With vdW-DF2, we obtain for Cu3Au-type PdCu<sub>3</sub> a volume of 14.2 Å3/atom. Experimentally, it has a volume of 12.56 Å³/atom (diffraction).